crystal, space group, system, expt., method, remark, result
cubic CsTaF6, #225, -, -, HSE06 hybrid DFT, -, K0 11 GPa
cubic LiTaF6, #225, -, -, r²SCAN+D3(BJ)-ATM, -, volume 14.8 Å3/atom
trigonal HfSSe, #156, "-2.4% (0001) biaxial strain, out-of-plane dimension fixed", -, mTASK, -, computed Eg 0.78 eV
ScNbAl4, F-43m, -, -, r2SCAN meta-GGA, without LO-TO splitting, maximum zone-center phonon frequency (no LO-TO splitting) 527 cm-1
LiYAuAl, F-43m, -, -, DFT (PBEsol), -, effective mass of electrons 0.55 mₑ
chalcopyrite AgAlSe2, #122, -, band gap = 2.55 eV, vdW-DF-cx, -, computed Eg 1.27 eV
orthorhombic Ru2PtNi, #47, -, -, PBEsol+DMFT, -, largest local d moment surviving at long times in the paramagnet 0.222 Bohr magnetons; maximum equal-time d-shell moment 1.593 Bohr magnetons; effective mass enhancement 1.321
3C-Ag, -, (110) plane strained biaxially by +1.5%, "unstrained Ag (Fm-3m): volume = 17.05 Å³/atom (293 K, diffraction)", r2SCAN meta-GGA, -, volume 17.6 Å3/atom
cubic HfMoV4, #216, -, -, DFT (PBEsol), -, Poisson's ratio (Voigt–Reuss–Hill average) 0.427; longitudinal wave speed cL in a polycrystal 5.095 km/s; S-wave velocity of the polycrystalline material 1.819 km/s; Debye temperature (elastic) 251.2 K
α-nitrogen (N), -, at 1.5 GPa, -, rVV10, doubtful: the result may have an error that comes from the set-up or the analysis, lowest zone-centre optic mode frequency (negative when imaginary) 16.55 cm-1
La2Rh3Al, R-3m, -, -, DFT (PBEsol), without LO-TO splitting, maximum zone-center phonon frequency (no LO-TO splitting) 343 cm-1
cubic MgNbIrZn, #216, -, -, HSE06 hybrid DFT, without LO-TO splitting, maximum zone-center phonon frequency (no LO-TO splitting) 311 cm-1
wolframite-type InVO4, P2/c, -1.5% biaxial strain in the (001) plane, unstrained InVO4 (Cmcm): volume = 13.53 Å³/atom (diffraction), DFT (PBEsol), -, volume 10.8 Å3/atom
orthorhombic Mo5Al, #65, with the lattice vectors of Nb5Al, -, r2SCAN meta-GGA, -, average nearest-neighbor distance ⟨dNN⟩ 2.821 Å; d_avg (Mo site to first-shell neighbours) 3.007 Å
monoclinic AlIn3GeO8, #8, -, -, r2SCAN meta-GGA, -, d_avg (In site to first-shell neighbours) 2.099 Å
orthorhombic CaLaPdZn2, #44, (100) plane strained biaxially by +2.4%, -, HSE06 hybrid DFT, -, density of states N(E) averaged over approximately EF ± 0.2 eV 0.632 states/eV per atom; elastic strain energy 6.662 meV per atom; mean in-plane stress σ∥ (positive = tensile) 1.786 GPa
hexagonal V4InGeN2, #187, -, -, PET-OMat-S (machine-learned potential), -, lowest zone-centre optic mode frequency (negative when imaginary) 88.32 cm-1
monoclinic Ge2BiSbS5, #8, with the lattice vectors of Ge2BiSbSe5, -, PET-MAD-S 1.6 (machine-learned potential), without LO-TO splitting, maximum zone-center phonon frequency (no LO-TO splitting) 324 cm-1
Y2PdCuAl4, Amm2, -, -, DFT (PBEsol), -, enthalpy of formation -0.66 eV/atom
trigonal In2GeSTe2, #156, -, -, r²SCAN+SOC, -, density of states N(E) averaged over approximately EF ± 0.2 eV 0.276 states/eV per atom
tetragonal TaNO, #109, (001) plane strained biaxially by +0.75%, -, BEEF-vdW, -, elastic strain energy 1.711 meV per atom; mean in-plane stress σ∥ (positive = tensile) 2.807 GPa
cubic RbCsS, #216, -, -, DFT (PBEsol), -, K0 16 GPa
cubic V3In, #223, -, -, r2SCAN meta-GGA, -, volume 15.1 Å3/atom
GaAl3N3P, Cm, +3% biaxial strain in the (010) plane, -, r2SCAN meta-GGA, -, longest center-to-vertex distance in the P coordination polyhedron 2.287 Å; lattice strain perpendicular to the (010) planes -1.735 %
orthorhombic MnCo2Sn3, #65, -, -, r2SCAN meta-GGA, -, density of states N(E) averaged over approximately EF ± 0.2 eV 0.608 states/eV per atom; spin polarisation near the Fermi level -6.36 %; largest on-site spin moment 3.449 Bohr magnetons
SOCl2, P21/m, at 4 GPa, -, HSE06+D3(BJ), -, computed Eg 4.14 eV
tetragonal RuCu, #123, -, -, DFT (PBEsol), -, volume 12.5 Å3/atom
BaSrCu2As2, P-3m1, -, -, MACE-MPA-0 (machine-learned potential), -, enthalpy of formation -0.78 eV/atom
monoclinic Sn4PbSeTe4, #8, -, "Pb0.2Sn0.8Se0.2Te0.8 (alloy, Fm-3m): Debye temperature = 190.5 K (from elastic constants, from measured sound speeds)", DFT (PBEsol), -, Debye temperature (elastic) 213.5 K
tetragonal Fr2KInH2F4, #139, -, -, PET-MAD-S 1.6 (machine-learned potential), -, G_VRH 14.15 GPa; modulus of elasticity (Hill average) 36.59 GPa; C11 56.11 GPa; C12 30.15 GPa; C13 16.62 GPa; C33 37.46 GPa
orthorhombic ZrCu2SiGe, #63, -, -, MACE-MPA-0 (machine-learned potential), -, G_VRH 58.80 GPa; modulus of elasticity (Hill average) 154.7 GPa; frequency of the highest optical mode at Γ in the computed cell 422.3 cm-1; enthalpy of mixing ΔH_mix from the I4/mmm end members ZrCu2Si2 and ZrCu2Ge2 1.137 meV per atom; Poisson's ratio (Voigt–Reuss–Hill average) 0.315; longitudinal wave speed cL in a polycrystal 5.548 km/s
Ca4TeSeF4, Cmmm, +3% biaxial strain in the (001) plane, -, HSE06 hybrid DFT, -, volume 19.4 Å3/atom